| Compound | Space group | Case | Method | Result | lab value |
|---|---|---|---|---|---|
| pyrite-type PdSe₂ | - | uniaxial [001] strain of +2.4% | rev-vdW-DF2 | volume 20 Å³ per atom | unstrained PdSe2 (Pbca): volume = 21.20 Å³/atom (diffraction) |
| HfTiO4 | I-4m2 | at 15 GPa | PBE | change in volume -7.276 % | - |
| ordered Ge₀.₅Si₂Sn₀.₅C₂ | P3m1 | biaxial ε∥ = +2%, (101̄0) plane | r2SCAN | density of states within about 0.2 eV of the Fermi level 0.111 states/eV per atom; mean in-plane stress, positive in tension 6.744 GPa | - |
| MnFe2Co2 | Fmmm | -3% biaxial strain in the (001) plane | PBE | volume 11 Å³ per atom | - |